Computed values

Q: What does the RPA on a reaction (on r2SCAN's orbitals, with some energies from r2SCAN) give for ScAsTe in P4/nmm, no. 129 (reaction: uptake_O2) (remark: with the correction of another form of a product)?
A: The RPA energy released on O₂ uptake is 9.46 eV per molecule.

Q: What does HSE give for BaCd2(PO4)2 in R-3?
A: The calculated smallest direct band-gap energy Eg,dir is 4.47 eV.

Task: estimate the HSE result for Li₃Zn₂SbO₆ in C2/m, no. 12.
Answer: calculated energy band gap 4.55 eV

Q: What does r²SCAN give for Y₂SeS₂ in Immm, no. 71?
A: The volumetric mass density is 3.85 g/cm3, the ΔE vs. competing phases is -1 meV per atom and the cohesive energy is 5.67 eV per atom.

Q: What does r²SCAN give for CaMn₂As₂ in P3̄m1, no. 164?
A: The elastic shear modulus is 40 GPa and the tensile modulus is 97 GPa.

Task: estimate the r²SCAN result for Fe2Co13 in I4/mmm.
Answer: elastic shear modulus 110 GPa and tensile modulus 280 GPa

Q: What does r2SCAN+D4 give for the (100) surface of C14S4F8 in P21/c?
A: The γ_surf is 0.08 J/m².

Q: What does r2SCAN+rVV10 give for Pb₃TiO₆ in Cmc2₁, no. 36?
A: The average volume per atom is 15.2 Å^3/atom.

Q: What does HSE give for CuSi₂P₃ in Cc, no. 9?
A: The calculated smallest direct band-gap energy Eg,dir is 0.98 eV.

Q: What does r²SCAN give for Ag₂ZnGeTe₄ in I4̄, no. 82?
A: The bulk elastic modulus is 46 GPa.

Q: What does r²SCAN give for Ba₂NbVO₆ (114) in I4/mmm, no. 139?
A: The γ_surf is 1.18 J/m².

Task: estimate the PBEsol+DMFT at 600 K with U = 7.3 eV, paramagnetic result for perovskite FeTiO₃ (u: 7.3, double counting: following, bands: pbesol, kelvin: 600).
Answer: largest PM-state long-lived site magnetic moment along one axis calculated with DMFT 3.85 μB and largest instantaneous local magnetic moment along one axis from DMFT 3.87 μB

Q: What does r2SCAN+rVV10 give for LiYS₂ in R3̄m, no. 166?
A: The elastic shear modulus is 33 GPa and the tensile modulus is 83 GPa.

Q: What does r2SCAN+rVV10 give for Sr(SH)I in P2₁/m, no. 11?
A: The magnetic moment is 0.00 Bohr magnetons per atom.

Q: What does r²SCAN give for fluorite-type PtGa₂ in Fm3̄m, no. 225?
A: The average volume per atom is 17.4 Å^3/atom.
Measurements on it find a volume of 17.21 Å³/atom (diffraction).

Q: What does r²SCAN give for ScGa3N4 in Cm?
A: The elastic shear modulus is 80 GPa and the tensile modulus is 208 GPa.